Calculated properties

alpha-PbO [P4/nmm], +2% uniaxial strain along [100]; MN15; calculated band gap 3.40 eV [observed: unstrained PbO (tetragonal, P4/nmm): band gap 1.9 eV (indirect)]
Hf3TaP4 [P3m1], constrained to the Hf3ZrP4 lattice; r2SCAN; calculated band gap 0.00 eV
BaScCuSe3 [Cmcm], ε = +3% along [100], all other strain components zero; PBEsol; calculated band gap 0.62 eV
VAu3 [Pm-3m], ferromagnetic alignment; HSE06; calculated band gap 0.00 eV
Hg4SSe3 [C2/m], on the lattice of Pb4SSe3; HSE06; calculated band gap 0.00 eV
V3GaN [Cmcm]; r2SCAN; calculated band gap 0.00 eV
anatase titanium dioxide, -1.5% [100] uniaxial strain; HSE06; calculated band gap 3.80 eV [observed: unstrained TiO2 (anatase, I41/amd): band gap 3.2 eV]
double perovskite NaLa2TaO6, under biaxial strain of -1.5% in the (001) plane; vdW-DF3-opt1; calculated band gap 4.21 eV
Nb3Ru [Pm-3n], +0.5% [111] uniaxial strain; SG4; calculated band gap 0.00 eV
Sr4PbS5 [I4/mmm]; r2SCAN; calculated band gap 1.76 eV
Mg3ZnTi2Si2O12 [P1]; PBEsol; calculated band gap 3.42 eV
Hf4SnSSe9 [Cm]; optB88-vdW; calculated band gap 0.32 eV